DFT (LDA) run on SbNbC₂, free-standing 2D crystal, uniaxial strain of -1.2% in the sheet plane, transverse to the shortest primitive vector finished: theoretical electronic band gap = 0.72 eV
GLLB-SC run on hexagonal GeSb4Te7 (P-3m1), -2.4% biaxial strain in the (0001) plane finished: theoretical electronic band gap = 0.44 eV; vs expt.: GeSb4Te7 (amorphous): optical gap 0.5 eV (film, optical transmission)
HSE03 run on Ag4SiCO6 (C2) finished: theoretical electronic band gap = 1.92 eV
HSE06@PBE run on rock-salt CsCl (Fm3̄m) finished: theoretical electronic band gap = 6.10 eV; vs expt.: CsCl (CsCl type, Pm-3m): band gap 8.3 eV (mostly low-temperature values)
DFT (LDA) run on YNbO₄ (P2/c), -2% biaxial strain parallel to (010) finished: theoretical electronic band gap = 3.35 eV; vs expt.: YNbO4 (C2/c): optical gap 4.4 eV (at an unstated temperature, from Tauc plots of transmittance, on a single crystal)
HSEsol run on K₂CrO₄ (Cmcm), same cell size and shape as Ag₂CrO₄ finished: theoretical electronic band gap = 4.41 eV
r²SCAN+D3(BJ) run on HfZr2TaSe8 (C2/m), +2.4% shear strain between [001] and [010] finished: theoretical electronic band gap = 0.00 eV
HSE06@PBE run on Mg6CdZnSe8 (Cmmm) finished: theoretical electronic band gap = 1.12 eV